{"compound": "Co1 La2 O6 Si1", "space_group": "P4/mmm", "method": "DFT-PBEsol", "volume [Å³/atom]": 10.7}
{"compound": "MgAg6", "space_group": "I4/mmm", "system": "+0.5% uniaxial strain along [100]", "method": "DFT-PBEsol", "volume [Å³/atom]": 16.9}
{"compound": "YSc2N3", "space_group": "P-3m1", "system": "-1% uniaxial strain along [0001]", "method": "DFT-PBE", "volume [Å³/atom]": 12.5}
{"compound": "Fe3 Nb1", "space_group": "Fm-3m", "method": "DFT-PBEsol", "volume [Å³/atom]": 12.4}
{"compound": "Ge1 Sb2 Se4", "space_group": "I-4m2", "method": "PET-OMAD-S (machine-learned potential)", "volume [Å³/atom]": 25.3}
{"compound": "B1 Ni1 V2", "space_group": "I-4", "method": "DFT-PBE", "volume [Å³/atom]": 10.7}
{"compound": "double perovskite Cs2AgAsBr6", "method": "PET-OMat-S (machine-learned potential)", "volume [Å³/atom]": 34.2}
{"compound": "Cd3 Mg3 S5 Se1", "space_group": "P3m1", "method": "DFT-PBEsol", "volume [Å³/atom]": 24.2}
{"compound": "ScGa3Al2N6", "space_group": "Cm", "method": "DFT-PBE", "volume [Å³/atom]": 11.8}
{"compound": "Ta3W2C5", "space_group": "I4/mmm", "system": "at 4 GPa", "method": "PET-OMAD-S (machine-learned potential)", "volume [Å³/atom]": 10.6}
{"compound": "rhombohedral bismuth", "space_group": "R-3m", "system": "+3% axial strain in the [1-100] direction", "measured": "unstrained Bi (R-3m): volume 35.38 Å³/atom (diffraction)", "method": "MACE-MPA-0 (machine-learned potential)", "remark": "doubtful: it relaxed to a cell whose proportions differ from the given one's by over 8%", "volume [Å³/atom]": 37.0}
{"compound": "Bi1 I1 O2 Sr1", "space_group": "Cmcm", "measured": "volume 22.80 Å³/atom (diffraction)", "method": "r²SCAN+SOC", "volume [Å³/atom]": 23.3}
{"compound": "Br6 Cs1 Ge2 K1", "space_group": "Pm", "method": "PET-OMAD-S (machine-learned potential)", "volume [Å³/atom]": 34.4}
{"compound": "H4 N2 Te1 Zn1", "space_group": "P21", "measured": "volume 13.15 Å³/atom (293 K, diffraction)", "method": "DFT-PBEsol", "volume [Å³/atom]": 12.8}
{"compound": "MgMnO2", "space_group": "R-3m", "method": "DFT-PBE", "remark": "not the ground state", "volume [Å³/atom]": 10.4}
{"compound": "hexagonal close-packed yttrium", "system": "+1.5% axial strain in the [11-20] direction", "measured": "unstrained Y (P63/mmc): volume 33.18 Å³/atom (diffraction)", "method": "DFT-PBEsol", "volume [Å³/atom]": 31.5}
{"compound": "Mo1 O6 Re1", "space_group": "P4/mmm", "method": "DFT-PBE", "volume [Å³/atom]": 13.8}
{"compound": "Ge2 Ir1 Ni1", "space_group": "Pmn21", "method": "PET-OMat-S (machine-learned potential)", "volume [Å³/atom]": 15.0}
{"compound": "Ba2 Hf1 S4", "space_group": "I4/mmm", "system": "biaxially strained by +0.75% in the (100) plane", "method": "DFT-PBE", "volume [Å³/atom]": 28.1}
{"compound": "O4 Ti1 W1", "space_group": "Pnc2", "system": "-1.6% axial strain in the [100] direction", "method": "DFT-PBEsol", "volume [Å³/atom]": 10.6}
{"compound": "Cd4 Sc1", "space_group": "I4/m", "method": "MACE-MPA-0 (machine-learned potential)", "volume [Å³/atom]": 22.0}
{"compound": "Cu1 Se2 Zn1", "space_group": "R3m", "method": "DFT-PBEsol", "volume [Å³/atom]": 21.0}
{"compound": "Zn3BiPAs2", "space_group": "P-6m2", "method": "DFT-r2SCAN", "volume [Å³/atom]": 26.6}
{"compound": "Ge1 O6 Si2", "space_group": "C222", "system": "biaxially strained by -3% in the (001) plane", "method": "MACE-MPA-0+D3(BJ) (machine-learned potential)", "volume [Å³/atom]": 14.3}